We ran vdW-DF-cx on SmPd₂Al₃ [P6/mmm, no. 191] and found that its lattice parameter a is 5.388 angstrom and its length of lattice vector c is 4.209 angstrom. In experiments on SmPd2Al3 (P6/mmm), a = 5.413, c = 4.2 Å (diffraction).
When alpha-Al₂O₃ is calculated with PET-OMAD, Reuss's bound at 300 K, on a structure that the potential relaxed and DFT didn't, the incompressibility is 226 GPa. In experiments on it, the bulk modulus is 251 GPa (trigonal, polycrystal, 293 K).
When chalcopyrite ZnGeP₂ [I4̄2d, no. 122] (using the r²SCAN-relaxed structure) is calculated with LAK, the theoretical smallest direct gap is 2.01 eV. As measured, ZnGeP2 (I-42d) has a smallest direct gap of 2.34 eV (chalcopyrite, 298 K, at Gamma).
When Ce2O3 [P-3m1] is calculated with DFT (r2SCAN) (remark: in its own antiferromagnetic order), the net magnetization is 0.00 μ_B/atom.
When chalcopyrite AgInSe₂ [I4̄2d, no. 122] is calculated with DFT (PBEsol), the lattice parameter a is 6.065 angstrom and the length of lattice vector c is 11.871 angstrom. As measured, it has a = 6.102, c = 11.69 Å (chalcopyrite, 298 K).
When K₂EuGeSe₅ [P2₁/c, no. 14] is calculated with DFT (PBE) (remark: it relaxed far from the starting structure), the spin moment at the Eu site is 6.76 Bohr magnetons.
We ran DFT (PBEsol) on rhombohedral PrAlO₃ and found that its orientation-averaged shear modulus G is 114 GPa, its isotropic Young's modulus is 288 GPa, its orientation-averaged Poisson's ratio is 0.259, its C11 is 353 GPa, its C12 is 140 GPa and its C13 is 103 GPa.
We ran HSE06+D3 on NbF5 [C2/m] and found that its V/N is 14.5 A^3/atom. Experiment gives it a volume of 14.72 Å³/atom (diffraction).
When KBiSe2 [R-3m] is calculated with optB86b-vdW, the lattice parameter a is 4.268 angstrom and the length of lattice vector c is 22.920 angstrom. As measured, it has a = 4.264, c = 23.029 Å (298 K, synchrotron powder diffraction).
When orthorhombic CoP is calculated with RPBE, the net magnetization is 0.00 μ_B/atom.
When Sr5Nb4O15 [P-3c1] is calculated with DFT (PBEsol), the εs is 61.9. As measured, it has a static permittivity of 40 (polycrystal, 93% dense, microwave resonator).
When CuSCN [Pbca] is calculated with SCAN, the ΔHf is 0.15 eV per atom.
We ran hybrid DFT (HSE06) on thenardite-type Ag₂SO₄ and found that its lattice parameter a is 5.815 angstrom, its unit-cell edge length b is 10.936 angstrom and its length of lattice vector c is 12.512 angstrom. When it is measured, a = 5.796, b = 10.224, c = 12.667 Å (diffraction, on the paper's own axes).
We ran revPBE on KPb₂Cl₅ [P2₁/c, no. 14] and found that its C33 is 19.4 GPa, its C44 is 4.2 GPa and its C66 is 4.5 GPa.
When tetragonal WB is calculated with HSEsol, the incompressibility is 385 GPa. When it is measured, the bulk modulus is 381 GPa (powder, radial X-ray diffraction in a diamond anvil cell to 36 GPa).
When A15 Nb₃Au is calculated with r2SCAN+D3, the compressional wave velocity vp is 5.04 km s⁻¹, the transverse sound velocity is 2.50 km s⁻¹ and the TD is 314 K. Experiment gives it a Debye temperature of 280 K (A15, calorimetric).